Calculations on cubic perovskite thallium magnesium fluoride with r²SCAN+rVV10 yield a net spin moment of 0.00 μB/atom. Calculations on the (10-10) surface of Al4SiC4 in P63mc with r²SCAN yield a surface formation energy of 1.83 J/m^2. Calculations on Cu8WMo3Te16 in P-4m2 with HSE yield a calculated band gap in the presence of spin-orbit coupling of 0.76 eV. With r²SCAN+rVV10, we obtain for GdIn17As6Se36 in P1, No. 1 a compression modulus of 25 GPa. Calculations on Cu16SiB16S31 in P2 with r²SCAN yield a compression modulus of 121 GPa. Calculations on Ba3Ge4S in I4/mcm, No. 140 with r²SCAN yield a mass per unit volume of 5.02 g/cm³, an energy relative to competing phases of -30 meV/atom and a cohesive energy E_c of 4.18 eV atom⁻¹. With HSE06 with spin-orbit coupling where it matters, over all directions, we obtain for magnesium metagermanate ilmenite an electron effective mass of 0.36 m0. With r²SCAN, we obtain for Ba2WO5 in Pnma a Wulff-shape surface energy Σγ_hkl A_hkl/ΣA_hkl of 0.58 J/m^2, a surface area fraction of the dominant form on the equilibrium crystal shape of 42 %, an ECS flatness of 1.06, a particle elongation (Gibbs–Wulff construction) of 1.55, a Wadell sphericity of the Wulff polyhedron of 0.87 and a ΔE_f (5 nm particle) of -2.874 eV atom⁻¹. With r²SCAN, we obtain for CoPdPt2 in R3m, No. 160 a net spin moment of 0.75 μB/atom. Calculations on MgCdIn2I6 in P21/m, No. 11 with HSE yield a calculated E_g^dir of 2.51 eV. With r²SCAN, we obtain for Lu4Rh7Ge6 in Im-3m, No. 229 a formation enthalpy of -1.00 eV atom⁻¹. Calculations on the (10-13) surface of Zr6Ni7Sn6 in P3m1 (no spin) with r²SCAN yield a surface formation energy of 1.87 J/m^2. With r²SCAN+rVV10, we obtain for K4Ti3S14 in C2/c, No. 15 a calculated E_g^dir of 0.98 eV. With HSE, we obtain for ZnP2 in I41/amd a mean atomic volume of 19.2 A^3/atom. In the lab, ZnP2 (P41212) shows a volume of 19.99 Å³/atom (diffraction). With r²SCAN+rVV10, we obtain for NiSc2RuTe2 in I-42d, No. 122 a formation enthalpy of -0.88 eV atom⁻¹. Calculations on a N-for-O substitution in ordered Ge0.25Si0.75O2 in P3221, No. 154 with the study of a defect (r²SCAN, against HSE06's band edges) yield a defect formation energy E_f (E_F at midgap, most favorable chemical potentials) of 3.13 eV.